Crystal & Space group & Case & Theory & Remark & Result & experimental value \\
\hline
Ga4P3As & P-4m2 & - & DFT (PBEsol) & - & volume 21.2 Å³/atom & - \\
orthorhombic V$_{2}$NaO$_{5}$ & Pmn2$_{1}$ & - & PBE+U & - & volume 13.4 Å³/atom & volume = 12.25 Å³/atom (diffraction) \\
orthorhombic Al$_{3}$PAs$_{2}$ & Imm2 & at a pressure of 6 GPa & DFT (PBE) & - & lattice constant a 3.911 Å; lattice constant b 11.72 Å; lattice constant c 5.521 Å; density 3.434 g/cm³; mean distance to the nearest neighbour 2.365 Å; shortest distance from P to its first shell of neighbours 2.337 Å & - \\
orthorhombic MoW$_{2}$VSi$_{8}$ & Cmmm & - & DFT (PBEsol) & - & calculated band gap 0.00 eV & - \\
tetragonal Hf$_{2}$InCsO$_{6}$ & P4/mmm & at a pressure of 3 GPa & DFT (PBE) & - & lowest optical phonon at the zone centre (negative if imaginary) -165.7 cm⁻¹ & - \\
hexagonal-diamond Ge & P63/mmc & - & PET-OMAD-S (machine-learned potential) & without LO-TO splitting & highest zone-center phonon frequency 285 cm-1 & highest zone-centre phonon = 299 cm⁻¹ (4-layer polytype, powder, Raman) \\
NaLiS2 & P3m1 & +1.5% biaxial strain in the (0001) plane & DFT (PBEsol) & - & lattice constant a 4.288 Å; lattice constant c 9.783 Å; density 2.005 g/cm³; mean distance to the nearest neighbour 2.462 Å; shortest distance from Li to its first shell of neighbours 2.686 Å; longest distance from Li to its first shell of neighbours 2.781 Å & - \\
rhombohedral ordered CoGe$_{0.25}$Si$_{0.75}$ & R3 & -1% uniaxial deformation along [11$\bar{2}$0] & DFT (PBEsol) & - & energy relative to the unstrained cell 1.083 meV/atom; uniaxial stress, positive in tension -3.059 GPa & - \\
orthorhombic HgCs$_{2}$S$_{2}$ & Pbam & +1.2% (010) biaxial strain & DFT (PBEsol) & - & hole mass (harmonic mean over directions) 3.499 m_e; energy relative to the unstrained cell 0.739 meV/atom; mean in-plane stress, positive in tension 0.295 GPa & - \\
ThAs & Pm-3m & - & PET-OMat-S (machine-learned potential) & - & formation energy -1.09 eV/atom & - \\
monoclinic ordered Sc$_{0.25}$In$_{0.5}$Al$_{0.25}$N & Cm & - & PBE+D2 & doubtful: it includes the strain energy of another functional's geometry & formation energy -0.75 eV/atom & - \\
orthorhombic ReW$_{3}$S$_{8}$ & Pmm2 & +2.4% strain along the [001] axis, no transverse cell relaxation & r²SCAN+D3(BJ)-ATM & - & density of states within about 0.4 eV of the Fermi level 0.207 states/eV per atom; energy relative to the unstrained cell 6.606 meV/atom; uniaxial stress, positive in tension 4.742 GPa & - \\
monoclinic InSc$_{2}$Y$_{3}$N$_{6}$ & P2/m & - & PET-OMat-S+D3(BJ) (machine-learned potential) & - & volume 13.1 Å³/atom & - \\
orthorhombic AlTlPAs & Pmn2$_{1}$ & - & DFT (PBEsol) & - & density 5.680 g/cm³; mean distance to the nearest neighbour 2.469 Å; lattice constant a 4.095 Å; lattice constant b 7.173 Å; lattice constant c 6.714 Å; mean distance from the Tl site to its 4 nearest neighbours 2.631 Å & - \\
trigonal Sn$_{2}$SrSi$_{2}$ & P$\bar{3}$m1 & +2.25% uniaxial deformation along [0001] & DFT (PBE) & - & energy relative to the unstrained cell 1.869 meV/atom; uniaxial stress, positive in tension 0.993 GPa & - \\
InAlSb2 & P3m1 & - & PBE+D3 & - & calculated smallest direct gap 0.294 eV & - \\
beta-Ge3N4 & P63/m & - & DFT (PBE) & - & volume 12.7 Å³/atom & - \\
TiRe & Cmmm & - & DFT-LDA & - & density of states within about 0.2 eV of the Fermi level 0.935 states/eV per atom; mean Fermi velocity 4.804 10⁵ m/s & - \\
TiSiTe & - & isolated sheet & HSE06 hybrid DFT & - & calculated band gap 0.00 eV & - \\
monoclinic ordered InP$_{0.2}$As$_{0.6}$Sb$_{0.2}$ & Cm & - & GFN1-xTB (tight binding) & without LO-TO splitting & highest zone-center phonon frequency 327 cm-1 & - \\
ZrTi2 & P6/mmm & +1% biaxial strain in the (0001) plane & DFT (PBEsol) & - & strain normal to the (0001) plane -0.631 % & - \\
tetragonal magnesium hafnate & I4/mcm & - & DFT (PBE) & doubtful & hole mass (harmonic mean over directions) 0.911 m_e & - \\
tetragonal ordered W$_{0.5}$Mo$_{0.5}$O$_{3}$ & P4/n & +2% strain along the [100] axis, no transverse cell relaxation & DFT (PBEsol) & - & hole mass (harmonic mean over directions) 5.704 m_e; energy relative to the unstrained cell 1.736 meV/atom; uniaxial stress, positive in tension 2.490 GPa & - \\
orthorhombic SnSi$_{2}$CGe$_{2}$ & Imm2 & +4.5% shear deformation between [001] and [100] & WC & - & density of states within about 0.2 eV of the Fermi level 0.218 states/eV per atom; energy relative to the unstrained cell 5.449 meV/atom; shear stress 2.121 GPa & - \\